First-principles data

| compound | space group | case | expt. | method | calculated E_gap [eV] |
|---|---|---|---|---|---|
| Zr2Ti2VN5 | No. 44 | - | - | DFT-LDA | 0.00 |
| RuPdGe2 | No. 4 | (100) facet, 14.7 Å film | - | GGA-PBEsol | 0.00 |
| Zr2CAl MAX phase | No. 194 | (10-10) facet, 5.7 Å film | - | GGA-PBEsol | 0.00 |
| In3P2Sb | No. 44 | (010) facet, 12.9 Å film | - | r²SCAN+D3(BJ) | 0.81 |
| WGeSi | - | film with its surfaces parallel to the (010) planes, about 8 Å thick ({001} on the underlying tetragonal axes) | - | GGA-PBE | 0.00 |
| Cd3Hg2SeTe4 | No. 119 | (100) facet, 7.0 Å film | - | GGA-PBE | 0.97 |
| Hf2Pt2Se3S5 | - | 2D slab | - | HSE06 hybrid DFT | 1.68 |
| GaBSb2 | No. 156 | (11-20) facet, 7.9 Å film | - | GGA-PBEsol | 0.35 |
| HfTiO4 | P21 | (100) surface, 14.8 Å film | HfTiO4 (orthorhombic, Pbcn): optical gap 3.42 eV (film, annealed, indirect allowed transition, XPS Hf:Ti 0.38:0.62, optical absorption) | PBE+U | 2.57 |
| Hf3S5Se | Cm | sheet, 1 layer | bulk Hf3S5Se (alloy, P-3m1): band gap 1.73 eV (300 K, optical absorption edge) | vdW-DF-cx | 0.94 |
| Zn2PI | R3m | - | - | PBE+D3(BJ) | 0.86 |
| CdI2-type MgI2 | - | 2D slab, 1 layer | - | DFT-LDA | 3.83 |
| Ti4S2Te5Se | - | 2D slab | - | DFT-LDA | 0.00 |
| open-framework Si (Si24) | No. 63 | - | band gap 1.3 eV (open-framework Si24, quasidirect) | HSE06@PBE | 1.06 |
| HfZrSSe3 | No. 6 | 2D slab, 2 layers | - | HSE06@PBE | 1.25 |
| In3Sb2P | No. 119 | - | - | GGA-PBE | 0.00 |
| Sb3N5 | No. 63 | (001) facet, 5.2 Å film | - | GGA-PBE | 0.00 |
| Mg6ZnCd3O10 | No. 6 | - | - | HSE06 hybrid DFT | 3.29 |
| TaNb3Ru4 | No. 65 | (010) facet, 12.0 Å film | - | RPBE | 0.00 |
| Sc2AlN3 | I4/mmm | (001) surface, 6.5 Å film | - | DFT-LDA | 0.66 |
| LiAlO2 | No. 92 | (001) facet, 4.7 Å film | - | revPBE+D3(BJ) | 3.63 |
| NaYAsBr | No. 160 | (11-20) facet, 16.5 Å film | - | HSE06@PBE | 2.32 |
| bcc Fe | Im-3m | (001) surface, 5.6 Å film | bulk Fe (Im-3m): band gap 0 eV (a metal, no gap) | AM05 | 0.00 |
| MgCdZn6O8 | Cm | - | - | DFT-LDA | 0.99 |
| PtAu | - | (110) film, about 12 Å thick ({100} on the underlying cubic axes), with Pd for the outermost Au | - | GGA-PBE | 0.00 |
| CsCl-type LiAg | Pm-3m | (110) surface, 8.9 Å film | - | DFT-LDA | 0.00 |
| β-Si3N4 | - | - | Si3N4 (cubic spinel, Fd-3m): band gap 4.8 eV (powder, soft X-ray absorption and emission spectroscopy) | HSE06@PBE | 5.71 |
| Bi3SbSe3Te3 | No. 8 | 2D slab, 2 layers | - | HSE06 hybrid DFT | 0.89 |
| Na2MnCl4 | No. 55 | (010) facet, 11.8 Å film | - | BLYP | 1.81 |
| cubic Ag2O | No. 224 | (111) facet, 5.4 Å film | bulk Ag2O (Pn-3m): band gap 1.2 eV (approximate value) | DFT-LDA | 0.66 |
| Cd2Zn4S3Te3 | No. 8 | - | - | PW91 | 0.54 |
| SrCaF4 | No. 166 | - | - | HSE06@PBE | 9.15 |